First-principles data

At the r2SCAN level, Na2TiIrO6 (P2_1/c) shows a magnetization M of 0.0 μ_B/atom.
According to HSE06, Ba3Pt3F16 (P-1) has a calculated Eg of 3.1 eV.
According to r2SCAN, chromium(III) oxide chloride (CrOCl) (Pmmn) has an E_form of -2.0 eV/atom. When CrOCl (Pmmn) is measured, the formation enthalpy is -139 kcal/mol.
According to HSE06, on r2SCAN+rVV10's cells, Tl2Hf3Se4Br6 (P-3) has a HSE06 bandgap shift for an in-plane strain of +1% of 149 meV.
According to r2SCAN, BaAu2Pb2 (P4/nmm) (no spin) has an E_form of -0.5 eV/atom.
At the r2SCAN level, SmMg3N3 (R3m) shows a mean atomic volume of 14 A^3/atom.
At the HSE06 level, cubic perovskite RbPaO3 shows a calculated direct band gap of 5.23 eV.
At the r2SCAN+D3 level, C2HN3Cl4 (P1) shows an E_form of 0.0 eV/atom.
According to r2SCAN+rVV10, caesium tetraiodocadmate (Cs2CdI4) (I-42d) has a magnetization M of 0.0 μ_B/atom.
According to PBE, GdFe4Ga2Al6 (Immm) has a magnetization M of 0.1 μ_B/atom.
At the PBE level, HfTa2Ni2Si3 (Cmcm) shows an E_form of -0.7 eV/atom.
At the PBE level, LiMn6Ge4Si2 (P6/mmm) shows a magnetization M of 0.9 μ_B/atom.
According to diffusion Monte Carlo on cohesion (with LDA's fixed nodes, against r2SCAN+rVV10), 1T-Sc2CCl2 (P-3m1) has a cohesive energy correction ΔE_coh from diffusion quantum Monte Carlo of -0.21 eV/atom.
At the PBE level, perovskite GdTiO3 shows a highest magnetic moment on any atom of 6.66 Bohr magnetons, a magnetic polarization J of 1.17 T and a Fermi-level spin polarization magnitude of 99 %. When it is measured, the saturation moment per atom is 1.16 μB (at high field, magnetization).
At the PBE level, Li2PdGe (F-43m) shows a magnetization M of 0.0 μ_B/atom.
At the PBE level, KCu3S2 (P-3m1) shows a calculated direct band gap of 1.62 eV. As measured, KCu3S2 (C2/m) has a band gap of 1.46 eV (powder, UV-vis absorption).
According to r2SCAN, Ba2ScO3F (I4mm) has a crystallographic density Dx of 5.52 g/cm³, an energy relative to competing phases of -15 meV/atom and a cohesive energy Ec of 6.05 eV/atom.
At the HSE06 level, Lu3AlO6 (P2_1/c) shows a calculated Eg of 6.6 eV.
According to r2SCAN, NaAl2F7 (Imma) has a mean atomic volume of 12 A^3/atom.
At the r2SCAN level, Zr2ReRh (Pm-3m) shows a magnetization M of 0.0 μ_B/atom.
According to r2SCAN, Li5Sn2 (R-3m) has a magnetization M of 0.0 μ_B/atom.
At the r2SCAN level, RaBaCo2O6 (Pmc2_1) shows a crystallographic density Dx of 6.11 g/cm³, an energy relative to competing phases of 126 meV/atom and a cohesive energy Ec of 4.89 eV/atom.
At the r2SCAN+U+rVV10 level, lithium molybdate(IV) (Li2MoO3) (P-1) shows a highest magnetic moment on any atom of 1.01 Bohr magnetons, a magnetic polarization J of 0.00 T and an energy by which FM order is favored over the best competing order of -108 meV per magnetic atom.
According to r2SCAN+U, K2CuMnF6 (I4/mmm) has an E_form of -2.7 eV/atom.
At the r2SCAN level, TlCaZrF7 (Cmcm) shows a r2SCAN electronic dielectric constant of 2.44.
According to r2SCAN, CsK2Sb (Fm-3m) has a crystallographic density Dx of 3.43 g/cm³, an energy relative to competing phases of -25 meV/atom and a cohesive energy Ec of 1.80 eV/atom.
According to a test of r2SCAN's magnetic order (no splitting calculated), Ca2Cu3O4Cl2 (I4/mmm) has an average altermagnetic spin splitting (HSE06) of 0.000 eV.
At the r2SCAN level, B3 beryllium monosulfide shows a shear modulus of 70 GPa and a Young's modulus of 169 GPa.
At the r2SCAN level, TlMnFeS3 (Pmm2) shows an E_form of -0.7 eV/atom.
According to PBE, Nb2MoB2 (Cmmm) has an E_form of -0.6 eV/atom.
At the r2SCAN level, Pb2CdTeO6 (C2/c) shows a crystallographic density Dx of 8.83 g/cm³, an energy relative to competing phases of 5 meV/atom and a cohesive energy Ec of 3.88 eV/atom. In experiments on Pb2CdTeO6 (monoclinic), the density is 8.932 g/cm³ (calculated from X-ray cell).
According to PBE, YGa6 (P4/nbm) has a magnetization M of 0.0 μ_B/atom.